Computed values

DFT (PBEsol) run on cubic perovskite cesium magnesium chloride (space group Pm-3m) finished: calculated minimum direct band gap = 4.363 eV; vs experiment: CsMgCl3 (P63/mmc): band gap = 8.5 eV
WC run on Be-Ir-Al compound Be4IrAl (space group F-43m) finished: calculated minimum direct band gap = 1.050 eV
GLLB-SC run on wurtzite aluminum arsenide (space group P63mc), ε_[0001] = -1.2%, uniaxial finished: calculated minimum direct band gap = 3.057 eV; vs experiment: unstrained AlAs (F-43m): smallest direct gap = 3.13 eV (Gamma-Gamma)
HSE06+D3(BJ) run on gallium telluride (GaTe) (space group R-3m) finished: calculated minimum direct band gap = 1.248 eV; vs experiment: GaTe (P63/mmc): smallest direct gap = 1.45 eV (film, optical transmission)
DFT (LDA) run on AgHfVO5 (silver hafnium vanadium oxide) (space group C2/c) finished: calculated minimum direct band gap = 2.057 eV
HISS run on Sc2In2AlN5 (scandium indium aluminum nitride) (space group R3m), lattice fixed to that of Sc2Ga2AlN5 finished: calculated minimum direct band gap = 4.537 eV
HSE06+D3(BJ) run on Sc2SiGeSe6 (space group R3), -4.5% isotropic strain within the (0001) plane finished: calculated minimum direct band gap = 1.859 eV, ΔE vs. the undeformed cell = 41.16 meV/atom, average in-plane stress (tensile positive) = -6.742 GPa
optB86b-vdW run on NaZnTeH (space group R-3m) finished: calculated minimum direct band gap = 2.147 eV
LC-ωPBE run on Pb4SeTe3 (space group P4/mmm), +3% biaxial strain parallel to (110), zero out-of-plane strain finished: calculated minimum direct band gap = 4.788 eV
hybrid DFT (HSE06) run on Rb5AuO2Te (space group P4/mmm) finished: calculated minimum direct band gap = 2.402 eV
r²SCAN0 run on 27R-silicon carbide (space group R3m), +3% strain along the [1-100] axis, no transverse cell relaxation finished: calculated minimum direct band gap = 5.162 eV; vs experiment: unstrained SiC (cubic, F-43m): smallest direct gap = 6.0 eV (300 K)
DFT (r2SCAN) run on CsRb2Ir3S6 (cesium rubidium iridium sulfide) (space group Cm), -2% isotropic strain within the (001) plane finished: calculated minimum direct band gap = 1.654 eV
DFT (LDA) run on β-TaNO (space group P21/c) finished: calculated minimum direct band gap = 2.068 eV; vs experiment: smallest direct gap = 2.67 eV (powder, optical)
GLLB-SC run on Cd2SSe (space group P-4m2), +1.5% isotropic strain within the (110) plane finished: calculated minimum direct band gap = 1.636 eV
RS-DDH run on MgGa2GeN4 (space group I-42m), ε_[001] = -1.5%, uniaxial finished: calculated minimum direct band gap = 3.717 eV
hybrid DFT (HSE06) run on SnPbS2 (space group R-3m) finished: calculated minimum direct band gap = 0.241 eV
evGW0@r²SCAN run on AgAlS2 (space group R-3m) finished: calculated minimum direct band gap = 3.671 eV; vs experiment: AgAlS2 (chalcopyrite, I-42d): band gap = 3.13 eV
hybrid DFT (HSE06) run on lead telluride (PbTe) (space group P63/mmc) finished: calculated minimum direct band gap = 0.490 eV; vs experiment: PbTe (rocksalt, Fm-3m): smallest direct gap = 0.32 eV (300 K, direct)
DFT (PBEsol) run on strontium peroxide (SrO2) (space group Cmcm) finished: calculated minimum direct band gap = 2.886 eV
hybrid DFT (HSE06) run on BeCuAgGeS4 (space group I-4), on the lattice of BeCuAgGeSe4 finished: calculated minimum direct band gap = 1.376 eV
SOGGA run on Na2ScO6I (space group R-3) finished: calculated minimum direct band gap = 2.433 eV
hybrid DFT (HSE06) run on La4Pd3PtBi4 (space group P-43m) finished: calculated minimum direct band gap = 0.280 eV, isotropic shear modulus μ (Hill approximation) = 37.66 GPa, Hill Young's modulus E_H = 97.35 GPa, C11 = 138.7 GPa, C12 = 47.85 GPa, C44 = 33.23 GPa
WC run on Ge3TiO8 (space group Pmmm) finished: calculated minimum direct band gap = 1.010 eV
DFT (r2SCAN) run on monoclinic WO3 (space group P21/c), +3% uniaxial strain along [010] (remark: doubtful: the cells may differ in a second way, such as a distortion that only some of them made, so their differences needn't come from the stated change) finished: calculated minimum direct band gap = 2.052 eV; vs experiment: unstrained WO3 (P21/c): smallest direct gap = 3.5 eV (direct optical gap, photoelectrochemical)